2H-MoSe$_2$
functional: GFN1-xTB (tight binding)
remark: doubtful: it relaxed to a cell whose proportions differ from the given one's by over 8%
computed widest gap near the Fermi level: 1.034 eV
computed gap between filled and empty levels: 1.034 eV
measured: band gap = 1.1 eV (2H, indirect)

NaCl-type SSr, iodine substituting for sulfur (IS), on 1 of 16 sublattice sites
functional: PBE
remark: doubtful: the moment doesn't fit the electron count, so bands are partly filled on this k-mesh
net spin moment of the cell: 0.652 μB
largest spin moment on one atom: 0.035 μB

tetragonal rutile O$_2$V, (100) facet, 4.5-Å-thick slab
functional: LDA
remark: doubtful
mean distance to the nearest neighbour: 1.755 Å
shortest distance between two atoms: 1.750 Å

orthorhombic GeO$_8$Si$_3$ (Cmmm), neutral silicon vacancy defect (VSi) (site 2 of 2), 24-atom cell, μ$_i$ = μ$_i$(pure element)
functional: PBEsol
defect formation energy: 14.23 eV

rhombohedral perovskite AlBiO$_3$
functional: PBE
lattice constant a: 5.424 Å
lattice constant c: 13.48 Å
density: 8.237 g/cm³
mean distance to the nearest neighbour: 1.982 Å
shortest distance between two atoms: 1.895 Å
measured: a = 5.375, c = 13.391 Å (powder), density = 8.201 g/cm³ (perovskite, from unit-cell volume)

ZrSiC2 (P3m1), As substituting for C (site 6 of 6), 1 in 18
functional: PBE
remark: doubtful: it includes the strain energy of another functional's geometry
substitution energy: -0.48 eV

orthorhombic NiPdSi$_2$ (Pmn2$_1$), neutral antisite palladium on the nickel sublattice (PdNi), cell size N$_{atoms}$ = 32
functional: r2SCAN
density of states within about 0.4 eV of the Fermi level: 0.273 states/eV per atom

tetragonal AgCuLa$_2$Sb$_4$ (P-4m2), neutral copper vacancy defect (VCu), 32-atom cell, μ$_i$ = μ$_i$(pure element)
functional: PBE+D3
remark: doubtful: it includes the strain energy of another functional's geometry
defect formation energy: 0.76 eV

orthorhombic Cs$_2$O (Pnnm), (001) facet, 4.2-Å-thick slab
functional: HSEsol
ionization potential: 1.99 eV

rhombohedral AgBi$_2$CoY$_2$ (R3m), (11-20) facet, 4.6-Å-thick slab
functional: PBEsol
mean distance to the nearest neighbour: 2.616 Å
distance between the film's outermost nuclei: 2.869 Å
shortest distance between two atoms: 2.388 Å

orthorhombic Ge$_2$IrPd (Pmc2$_1$)
functional: PET-OMat-S (machine-learned potential)
shear modulus (Hill average): 61.31 GPa
Young's modulus (Hill average): 161.5 GPa
Poisson's ratio (Hill average): 0.317
longitudinal speed of sound in a polycrystal: 4.495 km/s
transverse speed of sound in a polycrystal: 2.327 km/s
elastic Debye temperature: 306.0 K

monoclinic Mo$_3$S$_5$SeTe$_2$W (Pm)
functional: LDA
remark: doubtful: it includes the strain energy of another functional's geometry
energy of formation: -0.81 eV per atom

tetragonal BaO$_4$W, neutral copper interstitial (Cu$_\text{i}$), cell size N$_{atoms}$ = 24
functional: PBE
computed gap between filled and empty levels: 0.000 eV

ordered GaTe0.5Se0.25S0.25, Ge incorporated on the Ga sublattice (next to 1 Ga, 1 S and 2 Te) in a sheet, 6.25% Ge substitution
functional: PBE
work function: 3.96 eV

rhombohedral PbSnTe$_2$ (R-3m), selenium substituting for tellurium (SeTe), on 1 of 14 sublattice sites
functional: PBEsol
lattice constant a: 4.485 Å
lattice constant c: 21.99 Å
mean distance from the doped site to its 6 nearest neighbours: 3.070 Å
change in volume per atom: -1.084 %

rhombohedral N$_2$TiZr (R-3m), neutral nitrogen vacancy defect (VN) (next to 6 Zr), 32-atom cell, μ$_i$ = μ$_i$(pure element)
functional: MACE-MPA-0 (machine-learned potential)
defect formation energy: 3.05 eV

AsBrW, tellurium substituting for arsenic (TeAs) in a sheet, biaxial ε$_∥$ = +2%, doping level 1 in 12
functional: PBEsol
substitution energy: -0.15 eV

CdSe (Fm-3m), (001) surface, 17.2 Å film
functional: PW91
work function: 5.18 eV

Mo$_4$Ta, (0001) surface slab, parent-cubic {111} orientation, thickness of about 14 Å, with replacement of the outermost molybdenum by niobium
functional: r2SCAN
work function: 3.49 eV

cubic C$_3$GeSi$_4$ (P-43m), neutral silicon vacancy defect (VSi), cell size N$_{atoms}$ = 32
functional: r2SCAN
mean outward shift of the defect site's first shell of neighbours: -0.427 Å
largest shift of a host atom: 1.726 Å

half-Heusler LuNiSb, (110) facet, 4.4-Å-thick slab
functional: optB88-vdW
electron affinity: 3.44 eV

ZrNiAl (P-62m), (10-10) surface, 11.9 Å film
functional: r2SCAN
work function: 3.72 eV

Zr3C2 (R-3c)
functional: SevenNet-l3i5 (machine-learned potential)
energy of formation: -0.72 eV per atom

InGaPAs (R3m), (11-20) surface, 4.1 Å film
functional: PBE
mean distance to the nearest neighbour: 2.409 Å
distance between the film's outermost nuclei: 2.584 Å
shortest distance between two atoms: 2.348 Å